Al (10-11) (space group R-3m), t_film = 17.5 Å by r2SCAN+D4 -> WF 4.25 eV [measured: Al (phase not stated): work function 4.25 eV (in vacuum)]
monoclinic Nb6C5 (110), t_film = 9.0 Å by GGA-PBEsol -> WF 3.36 eV
MgZn3S2Se2 (space group P3m1), neutral Se vacancy (next to 3 Mg and 1 Zn), 32-atom supercell, elemental reference states by LDA (remark: doubtful: it includes the strain energy of another functional's geometry) -> energy of formation 3.62 eV
ordered TiGe0.5Si1.5 (100) (space group C2), t_film = 6.4 Å by r²SCAN -> D(E) averaged from about 0.2 eV below to about 0.2 eV above E_F 0.577 states/eV per atom
NbCo3 (space group P63/mmc), (0001) surface, 8.3 Å film by rSCAN -> WF 5.14 eV
Co2Pd (001) (space group Immm), t_film = 7.9 Å by GGA-PBEsol -> γ_surf 2.78 J/m²
BaS (space group P63/mmc) by r²SCAN -> E_form -2.33 eV/atom [measured: BaS (Fm-3m): formation enthalpy -460 kJ/mol (298 K, tabulated standard enthalpy)]
CdCuSe2 (space group R3m), substitutional Cl on the Se site (next to 1 Cd and 3 Cu), 12.5% Cl-doped by PBE+SOC -> D(E) averaged from about 0.4 eV below to about 0.4 eV above E_F 0.503 states/eV per atom
cubic Laves phase YAl2 by GGA-PBE (remark: doubtful) -> D(E) averaged from about 0.4 eV below to about 0.4 eV above E_F 0.501 states/eV per atom
MoRu (space group P-6m2) by GGA-PBEsol -> lattice parameter a 2.739 angstrom, cell parameter along the c axis 4.402 angstrom, crystallographic density D_x 11.44 g/cm³, mean distance to the closest neighbouring atom 2.710 angstrom, closest atom–atom distance 2.710 angstrom
ordered Si0.5Ge0.5 (space group P-6m2) by SCAN -> volume 21.3 A^3/atom
ordered PbSe0.8Te0.2 (100) (space group C2/m), t_film = 6.3 Å by GGA-PBEsol -> valence band maximum below the vacuum level 4.62 eV
Te2Se (100) (space group C2), t_film = 18.0 Å by LDA+SOC (remark: doubtful: it includes the strain energy of another functional's geometry) -> γ_surf 0.31 J/m²
TaNbW2S8 (space group Cmm2) by r²SCAN -> crystallographic density D_x 6.333 g/cm³, mean distance to the closest neighbouring atom 2.372 angstrom, lattice parameter a 8.365 angstrom, lattice parameter b 8.378 angstrom, cell parameter along the c axis 6.720 angstrom, average bond length from S to its 3 closest atoms 2.433 angstrom
TiSiO4 (space group Pmc21) by WC (remark: doubtful) -> hole eff. mass (directional harmonic avg.) 1.687 mₑ
wurtzite CdS (space group P63mc) by HSE -> theoretical minimum vertical band gap 2.297 eV [measured: band gap 2.41 eV (wurtzite, 300 K)]
La4O2Se3S (space group Pmc21) by SevenNet-l3i5 (machine-learned potential) -> volume 25.4 A^3/atom
Y2O3 (space group R-3c) by PBE0@PBE -> theoretical E_g 6.87 eV [measured: Y2O3 (Ia-3): band gap 5.6 eV (approximate)]
PbSn2O3 (space group Pmmn), sheet, 1 monolayer by rev-vdW-DF2 -> electron affinity (EA) 2.48 eV
In3AlAsP2Sb (space group Ima2) by r²SCAN -> hole eff. mass (directional harmonic avg.) 0.140 mₑ, alloy formation enthalpy from the Amm2 parent compounds In3AlP3Sb and In3AlAs3Sb 2.268 meV per atom
ordered In0.2Ga0.8Sb (space group Cm), neutral Ga vacancy (site 1 of 4), supercell of 30 atoms by GGA-PBE -> mean radial displacement of the defect's first coordination shell (positive outward) -0.301 angstrom, greatest distance moved by any host atom 0.318 angstrom
PbCdSSe (space group R3m), In substituting for Pb, 1 in 7 by PBE+D3(BJ) (remark: doubtful: it includes the strain energy of another functional's geometry) -> substitution energy 0.43 eV
LiOH, sheet by GGA-PBE -> electron affinity (EA) 1.18 eV
La2PI2 (space group P-3m1), sheet, 3-layer by PBE+D3(BJ) -> WF 4.30 eV